Calculated properties

RuAgCu (space group P3m1) by PET-OMat-S (machine-learned potential) => formation energy 0.33 eV atom⁻¹
Li₂AlBZrO₆ (space group R3m, no. 160) by DFT-PBE (remark: doubtful) => lattice parameter c 16.71 Å
Ti₂S₂TeSe (space group P3m1, no. 156), on the lattice of Sn2S2TeSe by optB88-vdW => calculated energy gap 0.00 eV
NaFeN (space group P6₃mc, no. 186), -1% biaxial strain in the (10-10) plane by PET-OMat-S+D3(BJ) (machine-learned potential) => total energy per atom referenced to zero strain 0.804 meV/atom, mean biaxial stress (tension positive) -1.169 GPa
AgH₂AlCO₅ (space group Imma, no. 74) by PBE+D3(BJ) => calculated smallest direct gap 2.564 eV
cubic PbTiO₃, started as Pmmm by WC => calculated energy gap 1.62 eV
Pt2Si (space group Pnma) by DFT-PBEsol => atomic volume 14.5 Å3/atom [measured: Pt2Si (I4/mmm): volume 15.49 Å³/atom (diffraction)]
SnGe (space group F4̄3m, no. 216) by SevenNet-0 (machine-learned potential) => formation energy 0.04 eV atom⁻¹
ScV₂N₂I (space group P6̄m2, no. 187) by PET-MAD-S 1.6 (machine-learned potential) => formation energy -0.86 eV atom⁻¹
SnZn₃S₂Se₂, two-dimensional structure by MACE-MPA-0 (machine-learned potential) => formation energy -0.41 eV atom⁻¹
ZrSiO₄ (space group Cmmm, no. 65) by DFT-HSE06 => calculated smallest direct gap 3.078 eV
B2 RuGa by DFT (LDA) => compression modulus 246 GPa
MgCdZn₂O₄ (space group P3m1, no. 156), P3m1 order with 40% unlike pairs by MACE-MPA-0 (machine-learned potential) => atomic volume 13.4 Å3/atom
MnFeNi₂ (space group P4/mmm, no. 123) by MACE-MPA-0 (machine-learned potential) => formation energy -0.06 eV atom⁻¹
defect chalcopyrite HgGa₂Se₄, +0.75% uniaxial strain along [001] by DFT-PBE => reciprocal of the direction-averaged inverse hole effective mass 0.235 m_e
W₂TaReS₈ (space group P6̄m2, no. 187), +1% uniaxial strain along [11-20] by r2SCAN+D3(BJ) => magnetic moment 0.05 Bohr magnetons per atom